Relaxed structures from a DFT study of Ge on S's site in ZnS (F-43m)

They can include metastable forms and reference structures, such as a clean host or a free molecule. Learned potentials proposed many of the starting structures, and made any amorphous part.

A periodic cell (GeS26Zn27, charge -2), relaxed in DD-RSH-CAM:
54
Lattice="-8.0852 0 8.0852 0 8.0852 8.0852 -8.0852 8.0852 0" pbc="T T T"
Zn -5.383 2.702 2.699
Zn -8.089 5.417 2.702
Zn -10.753 8.08 2.699
Zn -8.078 10.767 2.689
S -4.037 4.053 4.043
S -6.734 6.713 4.065
S -9.472 9.428 4.084
Zn -8.08 2.694 5.433
Zn -2.694 2.702 5.388
Zn -5.4 5.407 5.382
Zn -13.468 8.082 5.417
Zn -8.086 8.081 5.363
S -6.718 4.077 6.702
S -9.422 6.725 6.741
S -4.034 6.739 6.728
S -12.081 9.428 6.697
S -6.735 9.43 6.734
S -9.433 12.135 6.735
Zn -10.737 2.695 8.085
Zn -8.08 5.35 8.088
Zn -13.466 5.418 8.077
Zn -2.689 5.407 8.091
Zn -16.13 8.113 8.124
Zn -10.801 8.079 8.079
Zn -5.383 8.083 8.08
Zn -13.475 10.767 8.091
Zn -8.086 10.787 8.079
S -9.467 4.077 9.449
S -12.101 6.712 9.431
S -6.733 6.729 9.434
S -9.433 9.431 9.431
S -4.036 9.429 9.434
Ge -14.825 9.481 9.426
S -6.734 12.127 9.432
S -12.085 12.163 9.419
S -9.457 14.793 9.433
Zn -13.517 8.121 10.733
Zn -10.784 5.408 10.768
Zn -8.088 8.083 10.783
Zn -10.815 10.783 10.781
Zn -13.473 13.437 10.779
S -9.437 6.739 12.134
S -12.107 9.419 12.144
S -6.733 9.428 12.13
S -9.422 12.108 12.128
S -12.129 14.812 12.125
S -14.834 12.164 12.164
Zn -13.473 10.782 13.434
Zn -8.074 5.406 13.479
Zn -10.78 8.119 13.472
Zn -10.777 13.466 13.475
S -9.45 9.415 14.803
S -12.127 12.108 14.827
S -14.82 14.794 14.796

A periodic cell (GeS26Zn27, charge -1, net moment 1 μB), relaxed in DD-RSH-CAM:
54
Lattice="-8.0852 0 8.0852 0 8.0852 8.0852 -8.0852 8.0852 0" pbc="T T T"
Zn -8.086 5.402 2.694
Zn -2.689 5.373 2.694
Zn -5.368 8.039 2.732
Zn -10.732 8.105 2.68
S -4.031 4.02 4.048
S -9.385 9.481 3.998
S -6.735 6.682 4.084
Zn -8.074 8.104 5.348
Zn -10.778 5.395 5.389
Zn -5.383 5.372 5.392
Zn -13.482 8.106 5.431
Zn -2.692 8.072 5.388
Zn -10.779 10.737 5.388
Zn -8.09 13.456 5.385
S -6.778 4.088 6.71
S -4.04 6.717 6.736
S -9.455 6.793 6.717
S -6.728 9.431 6.731
S -9.439 12.102 6.73
S -12.17 9.483 6.782
Zn -0.019 8.036 8.045
Zn -13.47 5.402 8.084
Zn -8.112 5.436 8.059
Zn -10.824 8.105 8.098
Zn -5.381 8.084 8.077
Zn -8.081 10.778 8.084
Zn -10.783 13.457 8.08
Zn -5.475 2.836 8.156
S -9.449 4.081 9.397
S -12.091 6.689 9.44
S -6.734 6.74 9.434
Ge -14.822 9.308 9.43
S -9.436 9.433 9.438
S -4.034 9.431 9.427
S -6.734 12.121 9.432
S -9.467 14.772 9.425
S -12.103 12.167 9.469
Zn -7.996 2.834 10.71
Zn -8.091 8.085 10.785
Zn -10.801 10.767 10.798
Zn -5.388 10.778 10.778
Zn -13.443 13.522 10.806
S -9.43 6.716 12.126
S -6.74 9.431 12.132
S -9.434 12.12 12.127
S -12.099 14.879 12.149
S -12.096 9.404 12.16
S -14.775 12.173 12.156
Zn -13.451 10.769 13.458
Zn -8.103 10.768 13.492
S -9.459 9.403 14.79
S -12.119 12.12 14.824
S -14.819 14.766 14.778
Zn -10.753 10.767 16.152

A periodic cell (GeS26Zn27, charge +2, net moment 2 μB), relaxed in DD-RSH-CAM:
54
Lattice="-8.0852 0 8.0852 0 8.0852 8.0852 -8.0852 8.0852 0" pbc="T T T"
Ge -7.38 9.192 2.014
Zn -5.256 7.894 2.942
S -9.137 9.346 3.767
S -3.992 3.977 4.001
S -6.726 6.569 4.102
Zn -10.678 10.776 5.308
Zn -5.339 5.265 5.427
Zn -7.993 8.02 5.417
Zn -2.698 8.048 5.413
Zn -5.366 10.764 5.439
S -12.015 9.389 6.646
S -9.421 6.745 6.702
S -4.028 6.661 6.744
S -6.702 9.392 6.733
S -9.372 12.063 6.71
S -6.769 3.956 6.761
Zn -5.096 2.872 7.811
Zn -8.049 5.447 8.047
Zn -0.227 7.898 7.976
Zn -5.36 8.044 8.076
Zn -10.722 8.075 8.098
Zn -8.042 10.729 8.09
Zn -2.725 10.764 8.079
Zn -10.8 13.349 8.056
Zn -5.394 13.451 8.106
S -9.537 4.188 9.342
S -6.715 6.723 9.432
S -12.175 6.798 9.41
S -9.402 9.405 9.434
S -4.017 9.393 9.417
S -6.71 12.082 9.425
S -9.473 14.654 9.442
S -12.133 12.038 9.487
Zn -2.703 8.02 10.708
Zn -5.334 5.447 10.767
Zn -10.845 5.482 10.785
Zn -8.064 8.066 10.78
Zn -10.736 10.707 10.803
Zn -5.376 10.73 10.755
Zn -8.073 13.353 10.788
Zn -8.235 3.36 10.948
S -9.421 6.733 12.137
S -6.718 9.407 12.119
S -12.072 14.831 12.137
S -12.118 9.421 12.175
S -9.437 12.072 12.152
S -14.715 12.272 12.253
Zn -5.385 8.075 13.438
Zn -8.088 10.709 13.452
Zn -10.763 13.448 13.476
Zn -16.158 13.567 13.56
S -9.459 9.422 14.832
S -12.122 12.139 14.837
S -14.783 14.885 14.892

A periodic cell (GeS26Zn27, charge +1, net moment 1 μB), relaxed in DD-RSH-CAM:
54
Lattice="-8.0852 0 8.0852 0 8.0852 8.0852 -8.0852 8.0852 0" pbc="T T T"
Zn -5.407 5.398 0.017
Zn -8.063 5.417 2.671
Zn -2.702 5.367 2.68
Zn -5.246 8.075 2.872
Zn -0.285 2.989 2.974
S -4.027 3.999 4.037
S -9.426 9.375 4.036
S -6.717 6.725 4.054
Zn -10.777 5.396 5.382
Zn -5.371 5.379 5.361
Zn -2.684 8.008 5.378
Zn -8.044 8.059 5.416
Zn -10.802 10.742 5.41
Zn -5.355 10.755 5.436
Zn -8.072 13.455 5.397
S -6.785 4.079 6.683
S -4.038 6.698 6.736
S -9.451 6.754 6.737
S -6.73 9.423 6.744
S -9.428 12.087 6.722
S -12.179 9.406 6.785
Zn -5.278 2.952 7.945
Zn -0.172 8.094 7.925
Zn -2.746 10.76 8.046
Zn -8.079 5.436 8.066
Zn -10.772 8.078 8.12
Zn -5.38 8.072 8.071
Zn -8.077 10.77 8.094
Zn -10.751 13.466 8.07
Ge -14.626 9.186 9.257
S -9.434 4.022 9.365
S -6.737 6.741 9.427
S -9.43 9.427 9.437
S -4.051 9.425 9.422
S -6.739 12.122 9.431
S -9.434 14.824 9.407
S -12.122 6.722 9.451
S -12.091 12.154 9.467
Zn -2.722 8.062 10.736
Zn -5.378 5.435 10.767
Zn -8.088 8.084 10.779
Zn -10.747 10.779 10.793
Zn -5.403 10.771 10.768
S -9.413 6.685 12.108
S -6.746 9.428 12.122
S -14.759 12.105 12.127
S -9.421 12.17 12.101
S -12.129 14.836 12.137
S -12.038 9.457 12.204
Zn -8.107 10.785 13.427
Zn -5.425 8.079 13.458
S -9.512 9.467 14.726
S -12.141 12.167 14.83
S -14.839 14.814 14.82

A periodic cell (GeS26Zn27, charge +2), relaxed in HSE06:
54
Lattice="-8.0852 0 8.0852 0 8.0852 8.0852 -8.0852 8.0852 0" pbc="T T T"
Zn -5.439 5.445 0.019
Ge -7.561 8.798 1.901
Zn -7.976 5.248 2.798
Zn -5.502 7.961 2.883
S -9.089 9.305 3.79
S -3.966 3.957 4.036
S -6.653 6.471 4.253
Zn -2.797 7.995 5.293
Zn -10.766 5.378 5.387
Zn -5.381 10.757 5.408
Zn -5.287 5.19 5.539
Zn -7.945 7.963 5.462
Zn -10.727 10.855 5.46
S -9.424 6.722 6.732
S -12.003 9.374 6.691
S -9.286 12.083 6.749
S -6.753 3.88 6.832
S -3.956 6.635 6.791
S -6.67 9.378 6.75
Zn -5.018 2.894 7.866
Zn -2.796 10.812 8.023
Zn -8.044 5.411 8.061
Zn -10.725 8.035 8.147
Zn -5.326 8.025 8.077
Zn -7.992 10.704 8.132
Zn -10.619 13.445 8.1
S -9.561 4.152 9.327
S -6.705 6.71 9.416
S -9.39 9.393 9.446
S -3.989 9.391 9.406
S -6.672 12.083 9.447
S -12.216 6.808 9.458
S -12.01 12.121 9.477
S -9.222 14.813 9.527
Zn -5.332 5.431 10.746
Zn -2.695 8.036 10.72
Zn -10.878 5.475 10.761
Zn -8.053 8.048 10.777
Zn -10.738 10.68 10.824
Zn -5.339 10.719 10.763
Zn -8.417 3.295 11.012
S -9.431 6.709 12.105
S -12.202 9.397 12.102
S -6.714 9.412 12.106
S -9.445 12.089 12.137
S -14.76 12.197 12.145
S -12.081 14.834 12.119
Zn -5.374 8.093 13.43
Zn -8.079 10.743 13.418
Zn -8.037 5.483 13.506
S -9.655 9.516 14.62
S -12.203 12.202 14.799
S -14.846 14.948 14.856
Zn -8.313 8.276 15.853

A periodic cell (GeS26Zn27, net moment 2 μB), relaxed in HSE06:
54
Lattice="-8.0852 0 8.0852 0 8.0852 8.0852 -8.0852 8.0852 0" pbc="T T T"
Zn -5.385 2.702 2.699
Zn -8.07 5.423 2.686
Zn -2.692 5.385 2.71
Zn -0.108 2.78 2.769
Zn -5.295 8.105 2.82
S -4.03 4.022 4.061
S -6.72 6.71 4.077
S -9.444 9.397 4.056
Zn -5.379 5.383 5.397
Zn -2.682 8.037 5.408
Zn -8.064 8.071 5.398
Zn -10.77 10.77 5.404
Zn -5.38 10.777 5.405
Zn -8.069 13.465 5.409
S -6.774 4.056 6.71
S -9.451 6.741 6.733
S -12.125 9.4 6.727
S -6.734 9.427 6.745
S -9.427 12.107 6.749
S -4.037 6.706 6.759
Zn -5.348 2.773 7.964
Zn -13.481 5.423 8.111
Zn -8.098 5.414 8.077
Zn -10.789 8.075 8.114
Zn -5.383 8.085 8.084
Zn -8.076 10.778 8.101
Zn -10.767 13.463 8.104
S -9.453 4.051 9.413
S -6.745 6.736 9.428
S -9.435 9.425 9.441
S -4.044 9.434 9.43
S -12.137 12.113 9.432
S -6.732 12.128 9.441
S -9.432 14.825 9.415
S -12.111 6.724 9.471
Ge -14.788 9.348 9.476
Zn -5.402 5.39 10.766
Zn -8.091 8.084 10.785
Zn -2.7 8.075 10.759
Zn -10.787 10.778 10.782
S -9.417 6.708 12.139
S -6.745 9.434 12.122
S -14.812 12.119 12.139
S -9.442 12.155 12.098
S -12.144 14.819 12.111
S -12.053 9.444 12.209
Zn -8.112 10.799 13.435
Zn -5.411 8.075 13.46
Zn -10.793 13.485 13.463
S -9.493 9.47 14.763
S -12.148 12.159 14.827
S -14.833 14.822 14.823
Zn -8.163 8.155 16.074
Zn -10.808 10.796 16.153

A periodic cell (GeS26Zn27, charge +2), relaxed in DD-RSH-CAM:
54
Lattice="-8.0852 0 8.0852 0 8.0852 8.0852 -8.0852 8.0852 0" pbc="T T T"
Zn -5.448 5.438 0.013
Ge -7.614 8.711 1.897
Zn -5.325 2.642 2.698
Zn -2.791 5.463 2.674
Zn -7.967 5.224 2.827
Zn -5.513 7.894 2.888
S -9.104 9.312 3.825
S -3.938 3.95 4.056
S -6.66 6.446 4.298
Zn -2.831 8.001 5.25
Zn -5.366 0.015 5.359
Zn -10.778 5.376 5.402
Zn -10.671 10.811 5.438
Zn -5.4 10.756 5.391
Zn -7.955 7.967 5.474
Zn -5.271 5.168 5.568
S -9.434 6.723 6.735
S -11.995 9.375 6.699
S -9.277 12.1 6.74
S -3.948 6.648 6.798
S -6.679 9.39 6.756
S -6.748 3.863 6.866
Zn -13.086 10.974 7.901
Zn -2.807 10.813 8.018
Zn -8.048 5.416 8.06
Zn -5.329 8.039 8.083
Zn -7.997 10.718 8.137
Zn -10.582 13.483 8.094
Zn -10.728 8.035 8.155
S -9.571 4.156 9.31
S -6.708 6.722 9.416
S -12.221 6.799 9.444
S -9.392 9.402 9.447
S -3.984 9.394 9.421
S -6.666 12.079 9.455
S -11.98 12.168 9.477
S -9.158 14.849 9.567
Zn -5.332 5.443 10.749
Zn -10.776 16.131 10.749
Zn -8.055 8.055 10.782
Zn -10.746 10.687 10.814
Zn -8.374 3.224 10.931
S -9.434 6.705 12.099
S -12.241 9.406 12.059
S -6.711 9.415 12.116
S -9.467 12.092 12.145
S -14.767 12.188 12.118
S -12.08 14.835 12.129
Zn -8.072 10.763 13.415
Zn -8.026 5.483 13.485
S -9.699 9.544 14.563
S -12.223 12.191 14.795
S -14.849 14.961 14.864
Zn -8.316 8.329 15.779

A periodic cell (GeS26Zn27, net moment 2 μB), relaxed in DD-RSH-CAM with forces of up to 0.14 eV/Å left:
54
Lattice="-8.0852 0 8.0852 0 8.0852 8.0852 -8.0852 8.0852 0" pbc="T T T"
Zn -5.415 5.43 0.015
Zn -5.395 2.697 2.702
Zn -0.13 2.756 2.742
Zn -8.056 5.429 2.691
Zn -2.692 5.371 2.698
S -9.454 9.391 4.049
S -4.028 4.02 4.054
S -6.692 6.733 4.054
Zn -5.382 5.378 5.389
Zn -2.685 8.028 5.403
Zn -8.054 8.069 5.378
Zn -10.772 10.76 5.397
Zn -5.395 10.778 5.384
Zn -8.074 13.46 5.406
S -6.744 4.044 6.729
S -9.422 6.736 6.726
S -12.108 9.391 6.733
S -6.734 9.426 6.735
S -9.432 12.107 6.743
S -4.039 6.705 6.755
Zn -5.283 2.777 7.991
Zn -8.084 5.396 8.08
Zn -10.756 8.065 8.105
Zn -5.391 8.079 8.08
Zn -8.071 10.777 8.091
Zn -2.754 10.798 8.059
Zn -10.766 13.46 8.101
S -9.464 4.047 9.395
S -12.095 6.715 9.445
S -6.742 6.732 9.433
S -9.418 9.428 9.441
S -4.056 9.431 9.431
S -6.735 12.129 9.44
S -9.445 14.821 9.43
Ge -14.772 9.353 9.476
S -12.108 12.123 9.461
Zn -5.408 5.381 10.779
Zn -8.085 8.076 10.794
Zn -2.727 8.064 10.769
Zn -10.743 10.781 10.802
Zn -13.322 8.106 10.874
S -9.421 6.702 12.132
S -6.741 9.43 12.135
S -14.837 12.111 12.12
S -9.411 12.165 12.121
S -12.154 14.813 12.13
S -12.039 9.459 12.209
Zn -5.421 8.068 13.487
Zn -8.094 10.787 13.464
Zn -10.787 13.479 13.473
S -9.513 9.478 14.761
S -12.171 12.164 14.816
S -14.864 14.835 14.837
Zn -8.218 8.159 16.101
